rock-salt ZnO [Fm-3m], neutral Zn vacancy, 32-atom cell by LDA (remark: doubtful: the moment doesn't fit the electron count, so bands are partly filled on this k-mesh) => theoretical maximum gap around the Fermi energy 0.960 eV, theoretical energy gap between occupied and unoccupied states 0.000 eV; vs expt.: undoped ZnO (hexagonal, P63mc): band gap = 3.3 eV
GeSi3O8 [C2], neutral O vacancy (site 3 of 4), 24-atom cell by PBE0@PBE => theoretical maximum gap around the Fermi energy 6.889 eV, theoretical energy gap between occupied and unoccupied states 6.889 eV
RbAuO [I4/mmm] by HSE06@PBE => theoretical maximum gap around the Fermi energy 2.851 eV, theoretical energy gap between occupied and unoccupied states 2.851 eV
VF₄, 2D sheet by PBE+U (remark: doubtful) => theoretical maximum gap around the Fermi energy 2.974 eV
MoWS₄ [P6̄m2], neutral vacancy on the S sublattice (next to 3 Mo), supercell size: 24 atoms by HSE06@PBE => theoretical maximum gap around the Fermi energy 0.726 eV, theoretical energy gap between occupied and unoccupied states 0.726 eV; vs expt.: undoped MoWS4 (alloy, P63/mmc): band gap = 1.4 eV (photoluminescence at ambient conditions)
orthorhombic SiSe2 [Ibam], Al substituting for Si, under +1% of biaxial strain in the (100) plane, 8.33% Al by HSE (remark: doubtful: a missing or small moment may come from starting with too little spin, or none) => theoretical maximum gap around the Fermi energy 2.377 eV, total spin magnetic moment of the cell 0.000 Bohr magnetons, maximum site-projected spin moment 0.000 Bohr magnetons; vs expt.: undoped SiSe2 (phase not stated): band gap = 2.4 eV
Ga₅AlN₆ [P31m], C-on-N substitution (site 3 of 3), x_C = 5.56% by PBEsol+D3 (remark: doubtful: the moment doesn't fit the electron count, so bands are partly filled on this k-mesh) => theoretical maximum gap around the Fermi energy 1.979 eV, theoretical energy gap between occupied and unoccupied states 0.000 eV
GaAl₃O₆ [P1], Si-on-Al substitution (site 2 of 3), 1/9 substitution by r²SCAN => theoretical maximum gap around the Fermi energy 3.780 eV, theoretical energy gap between occupied and unoccupied states 0.000 eV; vs expt.: GaAl3O6 (alloy, R-3c): band gap = 7.88 eV (film, XPS energy-loss onset)
SnPtS₄ [Imma], neutral Sn-on-Pt antisite, supercell size: 24 atoms by HSE06@PBE => theoretical maximum gap around the Fermi energy 1.622 eV, theoretical energy gap between occupied and unoccupied states 1.622 eV
Hf₃SnO₈ [Immm], neutral vacancy on the O sublattice (site 1 of 3), supercell size: 24 atoms by PBE0@PBE => theoretical maximum gap around the Fermi energy 3.908 eV, theoretical energy gap between occupied and unoccupied states 3.908 eV
YSi2TaO8 [I-4], neutral O vacancy (site 2 of 2), 24-atom cell by PBE0@PBE => theoretical maximum gap around the Fermi energy 3.506 eV, theoretical energy gap between occupied and unoccupied states 3.506 eV
Hf3Zr2S3Se7 [P3m1], neutral Se-on-S antisite (site 3 of 3), 45-atom cell by HSE06@PBE => theoretical maximum gap around the Fermi energy 1.060 eV, theoretical energy gap between occupied and unoccupied states 1.060 eV
CdZnS2 [P63mc], neutral Cd-on-Zn antisite, 32-atom cell by HSEsol => theoretical maximum gap around the Fermi energy 2.291 eV, theoretical energy gap between occupied and unoccupied states 2.291 eV
In₂Ga₄PAs₅ [Pmm2], Al-on-Ga substitution (next to 3 As and 1 P), 1/8 substitution by HSE06@PBE => theoretical maximum gap around the Fermi energy 1.117 eV, theoretical energy gap between occupied and unoccupied states 1.117 eV
Mg₂GeSiN₄ [Pc], neutral Si-on-Ge antisite, supercell size: 32 atoms by GGA-PBEsol => theoretical maximum gap around the Fermi energy 3.399 eV, theoretical energy gap between occupied and unoccupied states 3.399 eV
Ta3VO10 [Pm] by GGA-PBEsol => theoretical maximum gap around the Fermi energy 1.501 eV, theoretical energy gap between occupied and unoccupied states 1.501 eV